Calculated properties

DFT (r2SCAN) gives praseodymium oxyselenide (Pr2O2Se) [P-3m1, #164] a bulk modulus K of 105 GPa.

DFT (r2SCAN) gives CrRhPt [C2/m] a bulk modulus K of 221 GPa.

r²SCAN+rVV10 gives barium palladium antimonide (Ba2PdSb2) [C2/m, #12] a bulk modulus K of 44 GPa.

DFT (r2SCAN) gives scandium magnesium oxide (Sc3MgO) [Pmmm, #47] a bulk modulus K of 78 GPa.

r²SCAN+rVV10 gives the Sr-Ag-Ga compound Sr3AgGa [Cmcm, #63] a bulk modulus K of 25 GPa.

DFT (r2SCAN) predicts that zinc zirconium fluoride (Zn2ZrF8) [C2/m, #12] has a bulk modulus K of 72 GPa.

DFT (r2SCAN) gives La3 Pd1 Pt1 Rh1 Sn3 [P-6, #174] a bulk modulus K of 96 GPa.

DFT (r2SCAN) gives calcium hafnium niobium arsenide (Ca2HfNbAs4) [P2/m, #10] a bulk modulus K of 83 GPa.

DFT (r2SCAN) gives NiGe2 [Fm-3m] a bulk modulus K of 122 GPa.

DFT (r2SCAN) gives the Sr-Mg-Zn compound Sr2Mg6Zn3 [P-62m, #189] a bulk modulus K of 34 GPa.

r²SCAN+U predicts that CaV(PO4)2 [C2/m] has a bulk modulus K of 83 GPa.

DFT (r2SCAN) predicts that strontium zirconium iridium oxide (Sr2ZrIrO6) [Fm-3m, #225] has a bulk modulus K of 185 GPa.

DFT (r2SCAN) gives the Sc-Pt compound ScPt8 [I4/mmm, #139] a bulk modulus K of 246 GPa.

r²SCAN+U gives copper magnesium manganese oxide (CuMgMn4O8) [P1, #1] a bulk modulus K of 157 GPa.

DFT (r2SCAN) predicts that ScHf3Si4 [Pm] has a bulk modulus K of 145 GPa.

DFT (r2SCAN) gives Y4C7 [P21/c] a bulk modulus K of 121 GPa.

DFT (r2SCAN) gives Fe2IrPd2Pt2 [C2/m] a bulk modulus K of 219 GPa.

DFT (r2SCAN) gives barium yttrium magnesium oxide (BaY2MgO5) [Immm, #71] a bulk modulus K of 137 GPa.

DFT (r2SCAN) gives Rh4CuZn5 [P4/mmm] a bulk modulus K of 179 GPa.

r²SCAN+U predicts that Mg14NiCoO16 [Pmmm] has a bulk modulus K of 171 GPa.

DFT (r2SCAN) predicts that barium gold oxide (Ba5Au2O8) [I4/mmm, #139] has a bulk modulus K of 89 GPa.

r²SCAN+U+rVV10 gives gamma-FeO(OH) [Cmc21] a bulk modulus K of 101 GPa. In experiments on FeO(OH) (Pnma), the bulk modulus is 112.3 GPa (powder, energy-dispersive XRD in a multi-anvil press to 7.5 GPa).

DFT (r2SCAN) gives β-magnesium diphosphate a bulk modulus K of 130 GPa.

DFT (r2SCAN) gives Ca2MgZn9 [R-3m] a bulk modulus K of 64 GPa.